Simulation summary

When hexagonal LaCl3 (P63/m) is calculated with HSE03, the calculated energy gap is 5.55 eV. Experimentally, it has a band gap of 7.0 eV.